DFT results

(1 0 0)-oriented Al$_{2}$NP surface (space group P-4m2, no. 115), film 16.0 angstroms in thickness by rSCAN => ionization energy 5.1 eV
In2Si2O7 (space group C2/m), (110) surface, 5.2 Å film by PBEsol => ionization energy 7.1 eV
3R-MoS2 (space group R3m), sheet, 2 layers by LDA (remark: doubtful) => ionization energy 5.5 eV [experimental value: MoS2 (2H monolayer, P63/mmc): ionisation energy = 6.02 eV (monolayer, UPS)]
BiSbSeS$_{2}$, atomically thin sheet by PBE => ionization energy 5.8 eV
Sc$_{2}$Sb$_{2}$Se$_{4}$TeS, atomically thin sheet by LDA (remark: doubtful) => ionization energy 4.9 eV
(1 0 0)-oriented ScAlO$_{3}$ surface (space group C2/m, no. 12), film 10.6 angstroms in thickness by LDA => ionization energy 7.7 eV
(11-20)-oriented ScAlAs$_{2}$ surface (space group R-3m, no. 166), film 7.6 angstroms in thickness by PBEsol => ionization energy 4.3 eV
GeS, Te substituting for S in a sheet, 1 in 16 by PBEsol => ionization energy 4.5 eV
(1 1 0)-oriented fluorite-type BaCl$_{2}$ surface, film 15.5 angstroms in thickness by HSEsol => ionization energy 7.2 eV
GeTe, (11-20)-cut slab, ~8 Å thick, outermost Ge replaced by Cd by HSE06 => ionization energy 5.3 eV
wurtzite SiGe (space group P63mc), (10-10) surface, 16.9 Å film, hydrogen-capped by r²SCAN => ionization energy 4.4 eV
3R-MoTe$_{2}$, atomically thin sheet, 3-layer-thick film by r²SCAN+rVV10 (remark: doubtful) => ionization energy 5.1 eV [experimental value: MoTe2 (P63/mmc): ionisation energy = 4.9 eV ((0001) face, photoemission)]
orthorhombic ZnGeN2 (space group Pna21), (100) surface, 13.8 Å film by optB88-vdW => ionization energy 5.8 eV
ZrSiO$_{4}$, (110)-cut slab, ~9 Å thick, outermost O replaced by Se by PBEsol => ionization energy 5.4 eV
Ga$_{2}$TeSe, atomically thin sheet by r²SCAN (remark: doubtful) => ionization energy 5.7 eV
(11-20)-oriented Cd$_{4}$HgS$_{5}$ surface (space group R3m, no. 160), film 6.3 angstroms in thickness by LDA => ionization energy 6.0 eV
PbSe, (110)-cut slab, with a thickness of about 13 Å by HSE06@PBE => ionization energy 5.1 eV
(11-20)-oriented TlYS$_{2}$ surface (space group R-3m, no. 166), film 5.9 angstroms in thickness by r²SCAN => ionization energy 4.4 eV
(0 0 1)-oriented ZrGeO$_{4}$ surface (space group I4$_{1}$/a, no. 88), film 5.3 angstroms in thickness by PBE0@PBE => ionization energy 9.1 eV
(0 0 1)-oriented m-HfO$_{2}$ surface, film 5.3 angstroms in thickness by LDA => ionization energy 7.4 eV
Bi$_{4}$Se$_{3}$Te$_{3}$ (space group P2/m, no. 10), atomically thin sheet, number of layers: 1 by LDA => ionization energy 5.8 eV
(0 0 1)-oriented rock-salt RbCl surface, film 6.7 angstroms in thickness by HSE06@PBE => ionization energy 7.0 eV
(11-20)-oriented Al$_{5}$PAs$_{4}$ surface (space group R3m, no. 160), film 8.0 angstroms in thickness by PBEsol => ionization energy 5.5 eV
(11-20)-oriented GaAlN$_{2}$ surface (space group R3m, no. 160), film 4.7 angstroms in thickness by HSE06@PBE => ionization energy 6.2 eV
γ-SnF2 (space group P41212), (001) surface, 10.3 Å film by HSE06 (remark: doubtful: the step to a band edge, which was taken from another method's bands, may not hold here) => ionization energy 6.2 eV
(11-20)-oriented Si$_{3}$Ge$_{2}$Sn surface (space group P3m1, no. 156), H-capped slab of thickness 4.1 Å by LDA => ionization energy 5.0 eV
Sb$_{2}$SeTe$_{2}$ (space group R3m, no. 160), atomically thin sheet, number of layers: 1 by PBE0@PBE (remark: doubtful) => ionization energy 5.3 eV
W$_{2}$SSe$_{3}$ (space group P2/m, no. 10), atomically thin sheet, 2-layer-thick film by LDA => ionization energy 5.5 eV
Hf$_{2}$Sn$_{2}$TeS$_{3}$Se$_{4}$, atomically thin sheet by LDA (remark: doubtful) => ionization energy 6.1 eV
(0 0 1)-oriented SnGe surface (space group Pmma, no. 51), H-capped slab of thickness 6.3 Å by RPBE => ionization energy 4.9 eV
2H-WSSe, atomically thin sheet, 4-layer-thick film by r²SCAN (remark: doubtful) => ionization energy 5.8 eV
(1 1 0)-oriented MgTe surface (space group F-43m, no. 216), film 11.5 angstroms in thickness by rSCAN => ionization energy 6.1 eV